Computed values

Compound	Symmetry	Case	Theory	Remark	Result	measured
MgY2NiAg	Cmmm	+4.5% biaxial strain in the (100) plane, other dimensions held	PET-OMat-S (machine-learned potential)	-	energy relative to the unstrained cell 34.46 meV/atom; mean in-plane stress, positive in tension 4.979 GPa	-
monoclinic ordered Hf$_{0.5}$Zr$_{0.5}$O$_2$	Pc	2.5 GPa	HSE03	-	calculated band gap 5.19 eV	-
Pd4Ni3	R-3m	spins alternating (11-20) planes	DFT (PBEsol)	-	volume 12.9 Å³/atom	-
WMoS4	P-3m1	-2% biaxial strain in the (0001) plane	PBE+D3(BJ)	-	energy relative to the unstrained cell 13.66 meV/atom; mean in-plane stress, positive in tension -6.331 GPa	-
CdSSe4	Pmn21	-	r²SCAN+rVV10	-	volume 32.0 Å³/atom	-
orthorhombic WTiO$_4$	Pmn2$_1$	-	PET-MAD-S 1.6 (machine-learned potential)	-	lowest optical phonon at the zone centre (negative if imaginary) 117.2 cm⁻¹	-
VHfS2Se2	-	sheet, +2% uniaxial strain along a shortest lattice vector, other dimensions held	PW91	-	density of states within about 0.2 eV of the Fermi level 0.504 states/eV per atom; spin polarisation near the Fermi level 80.34 %; largest spin moment on one atom 1.078 μB	-
monoclinic Mg$_2$Hg$_2$SeTe$_3$	Cm	-	PET-OMAD-S (machine-learned potential)	-	volume 32.2 Å³/atom	-
NaCrN2	I-42d	-	DFT (PBE)	-	lattice constant a 5.119 Å; lattice constant c 8.258 Å; density 3.162 g/cm³; mean distance to the nearest neighbour 1.958 Å; shortest distance from Cr to its first shell of neighbours 1.777 Å; longest distance from Cr to its first shell of neighbours 1.777 Å	-
Zr2As3PS12	Pm	-	DFT (PBEsol)	-	mean electron effective mass 0.82 m_e	-
orthorhombic TaVS$_5$	Pmm2	-	PET-MAD-S 1.6 (machine-learned potential)	-	lowest optical phonon at the zone centre (negative if imaginary) 30.31 cm⁻¹	-
vacancy-ordered double perovskite K$_2$SnBr$_6$	Fm-3m	-0.8% (001) biaxial strain	PBE0@PBE	-	calculated band gap 2.93 eV	-
NaLi5Bi2	P3m1	on the lattice of NaLi5Sb2	DFT (PBEsol)	-	shear modulus (Hill average) 21.04 GPa; Young's modulus (Hill average) 51.59 GPa; elastic constant C11 72.78 GPa; elastic constant C12 19.97 GPa; elastic constant C13 8.09 GPa	-
cubic SrTiO$_3$	Pm-3m	-	RPBE	-	calculated band gap 1.76 eV	band gap = 3.2 eV (powder, photoelectrochemical photocurrent spectrum)
cubic CdO2	Pa-3	-	rSCAN	-	volume 12.6 Å³/atom	-
orthorhombic Pb$_2$ZrSnO$_6$	Pmm2	-	DFT (PBE)	-	mean electron effective mass 0.37 m_e	-
Pb2HfSnO6	P4mm	+1% biaxial strain in the (001) plane	PET-OMAD-S (machine-learned potential)	-	energy relative to the unstrained cell 2.170 meV/atom; mean in-plane stress, positive in tension 2.483 GPa	-
B2 TiPd	-	-	DFT (PBEsol)	-	volume 15.4 Å³/atom	volume = 16.08 Å³/atom (diffraction)
cubic GaN	-	-	DFT (PBEsol)	-	mean electronic relative permittivity 5.943	electronic permittivity = 5.35 (zinc blende, single crystal, 300 K)
orthorhombic ScGa$_2$N$_3$	Imm2	-	r2SCAN meta-GGA	without LO-TO splitting	highest zone-center phonon frequency 647 cm-1	-
rhombohedral NaNCO	R3m	uniaxial [0001] strain of +2.4%, laterally clamped	PBE0	-	calculated smallest direct gap 6.706 eV	-
orthorhombic YCrO$_3$	Pnma	-1.5% (001) biaxial strain	WC	not the ground state	largest spin moment on one atom 2.662 μB	YCrO3 (Pnma): ordered moment = 2.45 μB (for Cr, at 12 K, by neutron diffraction, on a powder)
rutile TiO$_2$	-	-	r2SCAN meta-GGA	-	calculated band gap 2.24 eV	band gap = 3.05 eV (rutile, 298 K)
monoclinic ordered Si$_{0.5}$Sn$_{0.5}$	Cm	sheared by +4.5% between the [100] and [010] axes	DFT (PBEsol)	-	energy relative to the unstrained cell 5.236 meV/atom; shear stress 1.413 GPa	-
tetragonal CaPbRu$_2$O$_6$	I-42m	-	r2SCAN meta-GGA	-	calculated band gap 0.00 eV	-
rhombohedral K$_2$TaNbO$_6$	R3m	-4.5% biaxial strain in (11-20), no Poisson relaxation	LAK	-	calculated smallest direct gap 2.660 eV	-
trigonal GeSc$_4$Te$_7$	P-3m1	-	rev-vdW-DF2	-	calculated smallest direct gap 0.997 eV	-
calcite-type TiBO$_3$	-	-	DFT-LDA	-	density of states within about 0.2 eV of the Fermi level 0.662 states/eV per atom; spin polarisation near the Fermi level 99.00 %; largest spin moment on one atom 0.889 μB	-
cubic GaAs	-	+0.75% (110) biaxial strain	PBE0	-	calculated band gap 1.32 eV	unstrained GaAs (zincblende, F-43m): band gap = 1.42 eV (300 K, spectroscopic ellipsometry)
PtPdSe2S2	-	sheet	PBEsol+SOC	doubtful	electron affinity 4.47 eV	-
A15 Cr$_3$Si	-	-	DFT (PBEsol)	-	density of states at the Fermi level 0.724 states/eV per atom	-
In2SnO5	Pnma	-	r2SCAN meta-GGA	doubtful: it includes the strain energy of another functional's geometry	formation energy -1.69 eV/atom	-